Simulation summary

| Crystal | Space group | System | Method | Remark | Result | observed |
|---|---|---|---|---|---|---|
| β-Ga2Se3 | Cc | - | r²SCAN | - | a-axis lattice constant 6.720 Å; b 11.81 Å; lattice parameter c 6.690 Å; volumetric mass density 4.970 g cm⁻³; mean NN distance 2.386 Å; interaxial angle β in the conventional cell 108.6 ° | a = 6.66 Å (diffraction structure determination, on the paper's own axes) |
| Ta2Ru4CoNi | P4/mmm | -2% axial strain in the [001] direction | HSE | - | calculated bandgap 0.00 eV | - |
| Co3Ni | Pmmn | - | GGA-PBEsol | - | D(E) averaged from about 0.2 eV below to about 0.2 eV above E_F 0.706 states/eV per atom; spin polarization P close to the Fermi level -53.10 %; highest spin moment of any atom 1.675 μB | - |
| Mn2Pd3Al | P4mm | - | GGA-PBEsol | - | total magnetic moment per atom 1.30 Bohr magnetons per atom | - |
| Mo3PtNi2 | Cmmm | - | SevenNet-0 (machine-learned potential) | doubtful: it relaxed to a cell whose proportions differ from the given one's by over 8% | minimum optical phonon frequency ω_min at the Γ point (imaginary modes negative) 82.17 cm⁻¹ | - |
| OsCuC5N6O | I4mm | - | GGA-PBEsol | doubtful | average electron effective mass 2.22 m₀ | - |
| PtPd3Ni2Si3 | Amm2 | (001) biaxial strain, ε = +1.5% | revTPSS | - | D(E) averaged from about 0.2 eV below to about 0.2 eV above E_F 0.249 states/eV per atom | - |
| MnIr3Al2 | P-3m1 | at 15 GPa | r²SCAN | - | D(E) averaged from about 0.2 eV below to about 0.2 eV above E_F 0.323 states/eV per atom; spin polarization P close to the Fermi level 69.12 %; highest spin moment of any atom 3.567 μB | - |
| TiPt2S2Se4 | P-3m1 | (0001) biaxial strain, ε = +1% | vdW-DF3-opt2 | - | calculated bandgap 0.00 eV | - |
| TaVNi6 | Pmm2 | - | SOGGA | - | D(E) averaged from about 0.2 eV below to about 0.2 eV above E_F 0.759 states/eV per atom | - |
| FrRbMnF5 | Pmmm | - | HSE | - | formation enthalpy -2.87 eV atom⁻¹ | - |
| Cd5Hg2Se2Te5 | R3m | - | r²SCAN | - | volumetric mass density 6.225 g cm⁻³; mean NN distance 2.769 Å; a-axis lattice constant 4.565 Å; lattice parameter c 78.01 Å; average nearest-neighbor distance at the 4-coordinate Hg site 2.799 Å | - |
| RbLiCdSe2 | I-4m2 | - | GGA-PBEsol | - | minimum optical phonon frequency ω_min at the Γ point (imaginary modes negative) 53.08 cm⁻¹ | - |
| CaIr5 | P6/mmm | - | r²SCAN | - | volumetric mass density 15.95 g cm⁻³; mean NN distance 2.706 Å; a-axis lattice constant 5.295 Å; lattice parameter c 4.294 Å; average Ir-site bond length (first coordination sphere) 2.639 Å | - |
| Rh3AgCu2Al2 | Pmmm | - | r²SCAN | - | volumetric mass density 9.277 g cm⁻³; mean NN distance 2.552 Å; a-axis lattice constant 4.156 Å; b 4.254 Å; lattice parameter c 6.051 Å; average nearest-neighbor distance at the 12-coordinate Rh site 2.710 Å | - |
| C8H6Cl4 | P-1 | - | rVV10 | doubtful | m_h* (harmonic average over directions) 2.652 m₀ | - |
| Ti3Si4C7 | R3m | +1.6% biaxial strain in the (0001) plane | SevenNet-l3i5+D3(BJ) (machine-learned potential) | - | E_strain 6.010 meV per atom; mean biaxial stress (tension positive) 5.235 GPa | - |
| C10H9NO2 | P21 | at 4 GPa | rVV10 | - | minimum optical phonon frequency ω_min at the Γ point (imaginary modes negative) 52.66 cm⁻¹ | - |
| Mg2Hg3Zn2Te7 | R3m | (10-10) plane strained biaxially by -2.25%, remaining dimensions unchanged | HSE | - | calculated direct band gap 1.028 eV | - |
| Ti2RuNiBi2 | I-42d | (001) plane strained biaxially by +1.6%, remaining dimensions unchanged | HSE | - | calculated direct band gap 0.822 eV; m_h* (harmonic average over directions) 0.568 m₀; E_strain 9.154 meV per atom; mean biaxial stress (tension positive) 4.630 GPa | - |
| Ti2PdS6 | P-1 | - | DFT-LDA | doubtful: it includes the strain energy of another functional's geometry | formation enthalpy -1.03 eV atom⁻¹ | - |
| Ga2Bi2Te5 | P-3m1 | - | rev-vdW-DF2 | - | mean atomic volume 30.5 A^3/atom | - |
| Mo2Ru3 | P3m1 | at 12 GPa | SCAN | - | D(E) averaged from about 0.2 eV below to about 0.2 eV above E_F 0.806 states/eV per atom | - |
| Cr2CN | Ama2 | - | OFR2 | - | calculated bandgap 0.00 eV | - |
| Ca2MgS3 | P-3m1 | - | MACE-MPA-0 (machine-learned potential) | - | elastic stiffness coefficient c44 43.60 GPa; Poisson's ratio (Voigt–Reuss–Hill average) 0.236; longitudinal wave velocity of the polycrystalline aggregate 6.629 km s⁻¹; isotropic aggregate V_S 3.895 km s⁻¹; Debye temperature from elastic constants 462.6 K | - |
| NaBe4Sb3 | R-3m | - | r²SCAN | - | volumetric mass density 4.330 g cm⁻³; mean NN distance 2.534 Å; a-axis lattice constant 4.097 Å; lattice parameter c 33.59 Å; average Sb-site bond length (first coordination sphere) 2.535 Å | - |
| Cu8AgAu | P2/m | - | HSE | - | mean atomic volume 13.4 A^3/atom | - |
| Ba6MgAg | I4/mmm | - | HSE | - | mean atomic volume 53.2 A^3/atom | - |
| Sc3Rh2Pt | P4/mmm | - | PBEsol+DMFT | - | largest paramagnetic-state d-shell local moment at long times 0.041 μB; largest instantaneous d-shell magnetic moment 1.177 μB; ratio of the quasiparticle effective mass to the band mass 1.042 | - |
| Al7PAs2Sb4 | R3m | - | r2SCAN+D4 | - | m_h* (harmonic average over directions) 0.291 m₀ | - |
| W5V3 | Cmmm | - | PBEsol+DMFT | - | largest paramagnetic-state d-shell local moment at long times 0.076 μB; largest instantaneous d-shell magnetic moment 1.781 μB; ratio of the quasiparticle effective mass to the band mass 1.090 | - |
| NbCu2 | Immm | - | RPA@r2SCAN | - | formation enthalpy 0.14 eV atom⁻¹ | - |